crystal  space group  system  method  result  experimental value
VN  P63/mmc  -  r2SCAN  a-axis length 2.749 Å; lattice parameter c 5.270 Å  -
FeCoNi  #156  -  PBEsol  a-axis length 2.456 Å; lattice parameter c 6.094 Å; mass per unit volume 9.050 g/cm3; average nearest-neighbour interatomic distance 2.456 Å; minimum interatomic distance 2.456 Å  -
Cs2Cu2TiSe4  #132  Pt_Cu defect, sublattice concentration 1/8  PBEsol  a-axis length 5.811 Å; lattice parameter c 14.14 Å; mean distance between the dopant and its 4 nearest neighbours 2.503 Å; relative change in volume per atom 0.524 %  -
RbNaH2O2  #6  F_O defect (5-fold site), 25% F-doped, at a (001) biaxial strain of +1% (ordered structure's axes)  PBE  a-axis length 4.337 Å; unit-cell parameter b 4.171 Å; lattice parameter c 6.493 Å; average distance from the dopant site to its nearest neighbor 1.022 Å; relative change in volume per atom 7.290 %  -
BiSbSeTe2  -  2D slab  r2SCAN  a-axis length 4.266 Å; unit-cell parameter b 7.395 Å; vertical height h between the lowest and highest atoms 7.564 Å  -
NaCrSe2  #166  Ti_Cr defect, sublattice concentration 1/7  PBE  a-axis length 3.788 Å; lattice parameter c 20.53 Å; mean distance between the dopant and its 6 nearest neighbours 2.629 Å; relative change in volume per atom 0.786 %  -
TiO  #189  -  LDA  a-axis length 4.923 Å; lattice parameter c 2.812 Å; mass per unit volume 5.391 g/cm3; average nearest-neighbour interatomic distance 1.985 Å; minimum interatomic distance 1.945 Å  a = 4.994, c = 2.877 Å (single crystal, X-ray diffraction); TiO (phase not stated): density 4.89 g/cm³ (298 K)
laitakarite (Bi4Se3)  #166  biaxially strained by +0.8% in the (0001) plane  PBE+D3(BJ)  a-axis length 4.310 Å; lattice parameter c 39.09 Å  unstrained Bi4Se3 (laitakarite type, R-3m): a = 4.27, c = 39.97 Å
Sc2O3  P-3m1  -  PBEsol  a-axis length 3.352 Å; lattice parameter c 5.536 Å  -
Pb4S2SeTe  #10  -  PBE  a-axis length 7.596 Å; unit-cell parameter b 4.385 Å; lattice parameter c 7.599 Å; mass per unit volume 7.651 g/cm3; average nearest-neighbour interatomic distance 3.051 Å; conventional unit cell angle β 109.5 °  -
InSbSe2Te  -  2D slab  PBEsol  a-axis length 4.044 Å; average nearest-neighbour interatomic distance 2.829 Å; vertical height h between the lowest and highest atoms 6.677 Å; average distance from Se to its 3 nearest neighbors 2.805 Å  -
NaCl-type SnSe  -  Al_Sn defect, sublattice concentration 1/16  PBEsol  a-axis length 5.919 Å; mean distance between the dopant and its 6 nearest neighbours 2.739 Å; relative change in volume per atom -1.383 %  -
YAl2N3  #164  -  PBE  a-axis length 3.105 Å; lattice parameter c 7.554 Å  -
α-quartz SiO2  P3221  Ga substituting for Si, 11.1% Ga  PBEsol  a-axis length 5.052 Å; lattice parameter c 5.480 Å; mean distance between the dopant and its 4 nearest neighbours 1.812 Å; relative change in volume per atom 3.198 %  -
AlBAs2  #115  Si_Al defect (site 1 of 2), 8.33% Si doping  PBEsol  a-axis length 3.654 Å; lattice parameter c 16.02 Å; mean distance between the dopant and its 4 nearest neighbours 2.355 Å; relative change in volume per atom -0.514 %  -
BaSrHfZrO6  #82  -  PBE  a-axis length 5.870 Å; lattice parameter c 8.411 Å  -